Calculated properties

MgTe in #216; HSE06; calculated smallest direct gap 3.33 eV [observed: band gap = 3.5 eV (quoted in the Experimental column of Table 1)]
NaMnF3 in #74; HSE06; calculated smallest direct gap 4.85 eV